First-principles data

At the rev-vdW-DF2 level, Ge2SbScTe5 in P3m1 shows an E_f of -0.42 eV per atom.
According to PBE+D3, B2NP in P-4m2 (-2.4% biaxial strain parallel to (001)) has a directional harmonic mean hole mass ⟨1/mh*⟩⁻¹ of 0.251 m_e, an elastic strain energy of 16.29 meV atom⁻¹ and a mean in-plane stress (negative in compression) of -13.06 GPa.
At the PET-OMat-S (machine-learned potential) level, O6TiWYb in P4mm shows a volume per atom of 13.1 Å³ per atom.
At the PBE+U level, Ag3CsGd2Se5 in Cmcm shows an a of 4.358 Å, a length of lattice vector b of 15.62 Å and a lattice parameter c of 17.74 Å. When it is measured, a = 4.294, c = 17.501 Å (153 K, X-ray diffraction, on the paper's own axes).